| formula | space group | system | functional | volume [Å³/atom] | lab value |
|---|---|---|---|---|---|
| AgBO4Si | R-3m | - | r2SCAN+rVV10 | 11.4 | - |
| CsI4Tl | Cmcm | - | PBE | 60.4 | - |
| FeNiAs2 | Pmma | - | r2SCAN | 14.4 | - |
| F7RhSr | P-1 | - | r2SCAN | 15.2 | - |
| CuFeSeI | P3m1 | - | r2SCAN+rVV10 | 24.1 | - |
| palmierite-type O8P2Sr3 | - | - | r2SCAN | 12.8 | volume = 12.76 Å³/atom (300 K, diffraction) |
| Zr2TiO3 | P-6 | - | r2SCAN | 12.0 | - |
| MnNa5S4 | P-42m | - | r2SCAN | 23.6 | - |
| Mn9PbPd10 | P4/m | - | r2SCAN | 15.3 | - |
| BeCs2CuF6 | P2_1/m | - | r2SCAN | 21.0 | - |
| CrLi2MnO4 | C2/c | - | r2SCAN+U | 8.9 | - |
| Li2Ag2IrO4 | P42/m | - | r2SCAN | 12.3 | - |
| Al3Ge3Rb | Pm-3n | - | r2SCAN+rVV10 | 25.5 | - |
| F4Lu2NNa | C2/c | - | r2SCAN | 14.3 | - |
| BiCu3Mn4O12 | Im-3 | - | r2SCAN | 9.6 | - |
| Ag2KO4P | I-42m | - | r2SCAN+rVV10 | 14.1 | - |
| tetragonal double perovskite CdO6Sr2W | - | - | r2SCANh | 13.6 | - |
| La3Te4 | C2/m | - | r2SCAN | 39.3 | La3Te4 (I-43d): volume = 31.88 Å³/atom (diffraction) |
| AsSc2 | P4/nmm | - | PBE | 20.0 | - |
| Cu3O4Pd | P2/m | - | r2SCAN | 11.2 | - |
| SmB3O6 | C2/c | - | PBE0 | 9.9 | volume = 10.00 Å³/atom (diffraction) |
| BaFe2NaO6 | C2/m | - | r2SCAN | 13.6 | - |
| LiSc2CoC4 | Immm | - | r2SCAN | 10.6 | - |
| BrILi2 | R-3m | - | r2SCAN | 24.0 | - |
| H3Na2Pd | Immm | NM calculation | HSE06 | 12.5 | - |
| AsBiTe | P2_1/m | - | PBE | 31.6 | - |
| BCs2F6Na | Fm-3m | - | r2SCAN | 14.9 | - |
| bcc Au | - | - | r2SCAN | 17.7 | Au (Fm-3m): volume = 16.88 Å³/atom (293 K, diffraction) |
| BaMn3O4 | P2_1 | - | r2SCAN+U | 15.8 | - |
| AlCrLi3N4 | I-4 | - | r2SCAN | 10.4 | - |
| AsBe2Ni2 | P-3m1 | - | PBE | 11.7 | - |
| HgPbPd | I4/mmm | - | r2SCAN | 23.8 | - |